| Compound | Space group | Case | Theory | Result | measured |
|---|---|---|---|---|---|
| C2N4O4S3 | C2/c | - | HSE06+D3(BJ) | average volume per atom 15.3 Å^3/atom | volume = 15.61 Å³/atom (293 K, diffraction) |
| ZrBa2S2Te2 | I4/mmm | -1.5% uniaxial strain along [001] | SevenNet-0 (machine-learned potential) | E_strain 1.017 meV/atom; uniaxial stress (tension positive) -0.682 GPa | - |
| chalcopyrite cadmium silicon arsenide | I-42d | - | AM05 | formation energy from the elements -0.11 eV per atom | formation enthalpy = -74.5 kJ/mol |
| inverse spinel Mg2TiO4 | Imma | +1.5% biaxial strain in the (010) plane | MACE-MPA-0 (machine-learned potential) | E_strain 4.644 meV/atom; mean biaxial stress (tension positive) 4.415 GPa | - |
| ZnCuAgGeTe4 | I-4 | +1% biaxial strain in the (001) plane | DFT (PBEsol) | average volume per atom 28.2 Å^3/atom | - |
| NaLi2IrH6 (sodium lithium iridium hydride) | P-3m1 | - | SG4 | total (electronic + ionic) dielectric constant 7.6 | - |
| intermetallic La3Rh2CdGa2 | Amm2 | on the lattice of La3Rh2InGa2 | r2SCAN meta-GGA | average DOS within approximately ±0.2 eV of the Fermi level 0.826 states/eV per atom | - |
| intermetallic Hf2IrGa3 | R-3m | - | r2SCAN meta-GGA | calculated band gap E_g 0.00 eV | - |